Q: What does DFT (r2SCAN) give for the (110) facet of scandium iridium gallium boride Sc2Ir5GaB2 (space group P4/mbm)?
A: The work function is 4.2 eV.

Q: What does hybrid DFT (HSE06) give for C1 Ca16 F7 N8 (space group P-1)?
A: The formation energy is -1.8 eV per atom.

Q: What does r2SCAN+U give for hexavanadium tridecaoxide (space group Cm)?
A: The volume is 11 Å³ per atom.
In experiments on V6O13 (Pc), the volume is 11.52 Å³/atom (95 K, diffraction).

Task: estimate the DFT (PBEsol) result for HgCdTe2 (space group P-4m2).
Answer: mean surface energy of the equilibrium shape 0.22 J/m², share of the equilibrium shape on its main form of face 39 %, flatness of the equilibrium shape 1.3, elongation of the equilibrium shape 1, sphericity of the equilibrium shape 0.91 and formation energy of a 5 nm particle -0.200 eV per atom